First-principles data

formula, symmetry, case, observed, method, remark, result
Nb3Ni5Sb5, C2, "Ti_Nb defect (site 1 of 2), 1-in-6 replacement", -, HSE06, -, theoretical widest band gap in the vicinity of the Fermi level 0.615 eV; theoretical energy gap between occupied and unoccupied states 0.000 eV
BaAg2GeSeTe3, P1, -, -, LAK, doubtful, theoretical widest band gap in the vicinity of the Fermi level 0.344 eV
LiFeSiO4, Pc, -, -, HSE06, -, theoretical widest band gap in the vicinity of the Fermi level 4.331 eV; theoretical energy gap between occupied and unoccupied states 4.331 eV; highest spin magnetic moment among all atomic sites 4.011 Bohr magnetons
B-Nb2O5, -, "Zr_Nb defect, 1-in-8 replacement", undoped Nb2O5 (phase not stated): band gap 3.4 eV (approximate), TPSSh, -, theoretical widest band gap in the vicinity of the Fermi level 2.346 eV; theoretical energy gap between occupied and unoccupied states 1.475 eV; total spin magnetic moment of the cell 1 Bohr magnetons; highest spin magnetic moment among all atomic sites 0.614 Bohr magnetons
CdHg2Zn3S6, P3m1, -, -, HSE06, -, theoretical widest band gap in the vicinity of the Fermi level 1.381 eV; theoretical energy gap between occupied and unoccupied states 1.381 eV
SrTa4O11, P6322, "Cr substituting for Ta (site 1 of 2), 1 in 8", -, DD-RSH-CAM, -, theoretical widest band gap in the vicinity of the Fermi level 2.700 eV; theoretical energy gap between occupied and unoccupied states 2.700 eV; total spin magnetic moment of the cell 1 Bohr magnetons; highest spin magnetic moment among all atomic sites 1.533 Bohr magnetons
Cd5S2Se3, C2, "neutral S-on-Se antisite (site 2 of 2), 40-atom cell", -, r²SCAN, -, theoretical widest band gap in the vicinity of the Fermi level 1.218 eV; theoretical energy gap between occupied and unoccupied states 1.218 eV
FrHO, Cmc21, -, -, r2SCAN+D3(BJ), -, theoretical widest band gap in the vicinity of the Fermi level 3.726 eV; theoretical energy gap between occupied and unoccupied states 3.726 eV
KLaTi2O6, Imm2, "N_O defect (site 2 of 3), 1-in-24 replacement", -, DD-RSH-CAM, -, theoretical widest band gap in the vicinity of the Fermi level 3.130 eV; theoretical energy gap between occupied and unoccupied states 3.130 eV; total spin magnetic moment of the cell 1 Bohr magnetons; highest spin magnetic moment among all atomic sites 0.740 Bohr magnetons
cubic perovskite KVF3, -, "Sr_K defect, 1-in-8 replacement", -, vdW-DF-C09, not the ground state, theoretical widest band gap in the vicinity of the Fermi level 0.331 eV; theoretical energy gap between occupied and unoccupied states 0.000 eV
LaCu3S3, R-3, "Bi_S defect, 1-in-12 replacement", -, HSE06, -, theoretical widest band gap in the vicinity of the Fermi level 1.208 eV; theoretical energy gap between occupied and unoccupied states 0.000 eV
Mg2Hg2ZnS5, Cm, "V_S^× defect (next to 1 Hg, 1 Mg and 2 Zn), calculated in a cell of 30 atoms", -, HSE06, -, theoretical widest band gap in the vicinity of the Fermi level 2.570 eV; theoretical energy gap between occupied and unoccupied states 2.570 eV
Ba2Ag2SeTeF2, P4mm, "Br_Se defect, 1-in-4 replacement", -, HSE06, -, theoretical widest band gap in the vicinity of the Fermi level 1.860 eV; theoretical energy gap between occupied and unoccupied states 0.000 eV
Ca3Al3Si2TaO14, P321, "Cd_Al defect, 1-in-9 replacement", -, optB88-vdW, -, theoretical widest band gap in the vicinity of the Fermi level 4.243 eV; theoretical energy gap between occupied and unoccupied states 0.259 eV
ZrSn3S7Se, P1, "neutral Se interstitial, 24-atom cell", -, HSE06+D3(BJ), -, theoretical widest band gap in the vicinity of the Fermi level 0.558 eV; theoretical energy gap between occupied and unoccupied states 0.558 eV
ordered In1.5Al0.5O3, P-6m2, "Se_O defect (next to 4 In), 1-in-18 replacement", -, CAM-B3LYP, -, theoretical widest band gap in the vicinity of the Fermi level 4.817 eV; theoretical energy gap between occupied and unoccupied states 4.817 eV
monoclinic ZnAs2, -, "Mn_As defect (site 3 of 4), 1-in-16 replacement", undoped ZnAs2 (P21/c): band gap 0.92 eV, GGA-PBEsol, -, theoretical widest band gap in the vicinity of the Fermi level 0.262 eV; theoretical energy gap between occupied and unoccupied states 0.262 eV
HgZnTe2, P1, "neutral Te vacancy (site 6 of 6), 24-atom cell", -, HSE06, -, theoretical widest band gap in the vicinity of the Fermi level 1.462 eV; theoretical energy gap between occupied and unoccupied states 1.462 eV
MgCd2SeTe2, C2, "Cd_i^× defect, calculated in a cell of 24 atoms", -, r²SCAN, -, theoretical widest band gap in the vicinity of the Fermi level 0.334 eV; theoretical energy gap between occupied and unoccupied states 0.000 eV
BiTeO4, P1, -, -, SG4, -, theoretical widest band gap in the vicinity of the Fermi level 2.275 eV; theoretical energy gap between occupied and unoccupied states 2.275 eV
Zr3GeO8, I-42m, "Ge_Zr^× defect (4-fold site), calculated in a cell of 24 atoms", -, r²SCAN, -, theoretical widest band gap in the vicinity of the Fermi level 4.367 eV; theoretical energy gap between occupied and unoccupied states 4.367 eV
kesterite Cu2ZnGeS4, I-4, "Be_Cu defect (site 1 of 2), 1-in-8 replacement", "undoped Cu2ZnGeS4 (I-4): band gap 2.11 eV (10 K, optical transmission)", GGA-PBEsol, -, theoretical widest band gap in the vicinity of the Fermi level 0.520 eV; theoretical energy gap between occupied and unoccupied states 0.000 eV
CsNbCl6, R-3m, -, -, HSE06, -, theoretical widest band gap in the vicinity of the Fermi level 3.146 eV; theoretical energy gap between occupied and unoccupied states 3.146 eV
HfTi2GeO8, Pm, "Hf_Ti^× defect (site 2 of 2), calculated in a cell of 24 atoms", -, r²SCAN, -, theoretical widest band gap in the vicinity of the Fermi level 3.589 eV; theoretical energy gap between occupied and unoccupied states 3.589 eV